Simulation summary

crystal, space group, expt., method, remark, result
As3PTeS4, P-1, -, r2SCAN+rVV10, -, cell volume per atom 26.6 A^3/atom
Cs2PtAs2, Cmcm, -, DFT-r2SCAN, -, theoretical density 5.57 g/cm3; energy above the convex hull of competing phases -24 meV per atom; cohesive energy E_c 3.21 eV/atom
ZrPd2Zn, Fm-3m, -, DFT-r2SCAN, -, energy above the convex hull of competing phases 15 meV per atom
Pb2GaO3Br, P3, -, r2SCAN+rVV10, -, ΔE_f -1.46 eV/atom
YTa2Ni9, R-3m, -, DFT-r2SCAN, -, cell volume per atom 12.8 A^3/atom
Sr2CrNpO6, I4/m, -, r2SCAN+U, -, ΔE_f -3.16 eV/atom
LiEu4B3N6, Im-3m, volume = 14.62 Å³/atom (diffraction), DFT-PBE, -, cell volume per atom 14.1 A^3/atom
rhombohedral K2LiAlF6, -, -, DFT-r2SCAN, -, total magnetic moment per atom 0.00 μ_B/atom
Sr2NbMoO6, I4/m, -, DFT-r2SCAN, -, computed VBM–CBM gap 0.23 eV
PaCu, Pm-3m, -, DFT-r2SCAN, -, total magnetic moment per atom 0.00 μ_B/atom
TiFe5Si2, P4/mmm, -, DFT-r2SCAN, the magnetic order is undecided, total magnetic moment per atom 0.51 μ_B/atom
Rb3GeSe3, C2/m, -, r2SCAN+rVV10, -, theoretical density 3.95 g/cm3; energy above the convex hull of competing phases -23 meV per atom; cohesive energy E_c 3.27 eV/atom
FeRh3O6, R3, -, r2SCAN+U, -, total magnetic moment per atom 0.00 μ_B/atom
TiRu2Be, Fm-3m, -, DFT-r2SCAN, -, ΔE_f -0.43 eV/atom
enargite-type Cu3PS4, -, -, DFT-r2SCAN, -, modulus of rigidity (G) 39 GPa; Young's modulus (Y) 102 GPa
VOs3, Pm-3m, -, DFT-PBE, -, cell volume per atom 14.1 A^3/atom